First-principles data

| Compound | Space group | Case | Functional | Remark | Result | lab value |
|---|---|---|---|---|---|---|
| manganese iron germanide (Mn₂FeGe) | Ama2, no. 40 | - | PET-OMat-S (machine-learned potential) | - | bulk modulus B0 127 GPa | - |
| Fe-Ga compound FeGa₃ | P4₂/mnm, no. 136 | (100) slab, 12.4 Å thin film | GGA-PBE | doubtful: it includes the strain energy of another functional's geometry | E_surf 1.8 J m-2 | - |
| Mg-Pb compound Mg₅Pb | R32, no. 155 | neutral vacancy on the Pb sublattice (V_Pb), Mg-rich environment, 24 atoms per supercell | TPSS | doubtful: it includes the strain energy of another functional's geometry | E_f 0.8 eV | - |
| Sb₂Te₃ | Pnma, no. 62 | free-standing 2D crystal, 2-layer | MS2 | - | ionization potential (IP) 4.7 eV | - |
| LiAlF4 | P-43m | (110) surface, 11.7 Å film | GGA-PBEsol | - | electron affinity (EA) 3.2 eV | - |
| barium yttrium niobium oxide (Ba₂YNbO₆) | Fm3̄m, no. 225 | (110) slab, 6.0 Å thin film | GGA-PBEsol | - | calculated Eg^dir 2.337 eV | bulk Ba2YNbO6 (Fm-3m): band gap 3.8 eV (powder, diffuse reflectance) |
| quartz (SiO₂) | P3₂21, no. 154 | (0001) slab, 5.5 Å thin film | r2SCAN+rVV10 | - | ionization potential (IP) 8.7 eV | SiO2 (amorphous): ionisation energy 9.4 eV |
| gallium telluride (Ga₃Te₄) | I4₁/amd, no. 141 | Sn atom occupying a Ga lattice site (Sn_Ga) (6-fold site), sublattice concentration 1/12 | PET-OMat-S (machine-learned potential) | - | substitution energy E_sub 0.1 eV | - |
| W-Au compound W₃Au | Fm3̄m, no. 225 | - | TPSS | - | DOS near EF (about ±0.4 eV) 1.017 states/eV per atom | - |
| ordered Si₀.₅Ge₀.₅C(110) slab | P4/mmm, no. 123 | 6.4 Å thin film | GGA-PBEsol | - | calculated energy gap 0.0 eV | - |
| BaSeS | Cc | (010) surface, 9.9 Å film | PBE+D3 | - | ionization potential (IP) 4.4 eV | - |
| nickel silicide (NiSi₂) | Fm3̄m, no. 225 | (111) slab, 12.4 Å thin film | GGA-PBE | - | DOS near EF (about ±0.2 eV) 0.303 states/eV per atom | - |
| HfTiO4 | P21/m | (010) surface, 3.6 Å film | GGA-PBE | doubtful: the cells may differ in a second way, such as a distortion that only some of them made, so their differences needn't come from the stated change | E_surf 0.4 J m-2 | - |
| zinc-blende GaSb | F-43m | (110) surface, 13.2 Å film | revPBE | doubtful: it includes the strain energy of another functional's geometry | E_surf 0.4 J m-2 | - |
| Ru-Ti compound RuTi | Pm3̄m, no. 221 | (110) slab, 12.8 Å thin film | DFT-LDA | - | vacuum work function 4.7 eV | - |
| SbBr3 | C2/m | sheet, 2 layers | DFT-LDA | - | calculated Eg^dir 2.297 eV | - |